{"compound": "ordered VW0.5Mo0.5", "space_group": "Fm-3m, No. 225", "method": "HSEsol", "V/N [Å^3/atom]": 14}
{"compound": "V3In", "space_group": "Cmmm, No. 65", "method": "HSE12s", "density of states N(E) averaged over approximately EF ± 0.2 eV [states/eV per atom]": 0.764, "mean Fermi speed [10⁵ m/s]": 3.214}
{"compound": "TaPd2", "space_group": "Immm, No. 71", "method": "r²SCAN", "remark": "without LO-TO splitting", "highest optical phonon frequency at Γ [cm⁻¹]": 205}
{"compound": "GaAlBAs3", "space_group": "P3m1, No. 156", "method": "PBEsol", "Debye temperature derived from elastic moduli [K]": 401.7}
{"compound": "SrAu5", "space_group": "P6/mmm", "method": "HSE06", "V/N [Å^3/atom]": 21, "experiment": "volume 21.10 Å³/atom (diffraction)"}
{"compound": "MnO", "space_group": "Cmc2_1, No. 36", "system": "biaxial ε∥ = -1%, (001) plane", "method": "r2SCAN0", "V/N [Å^3/atom]": 13, "experiment": "unstrained MnO (Fm-3m): volume 10.97 Å³/atom (diffraction)"}
{"compound": "SrAg2SiTe4", "space_group": "I222, No. 23", "method": "optB88-vdW", "V/N [Å^3/atom]": 32}
{"compound": "BSe", "space_group": "R-3m, No. 166", "system": "biaxial ε∥ = -1%, (0001) plane", "method": "LMBJ", "calculated energy band gap [eV]": 2.7}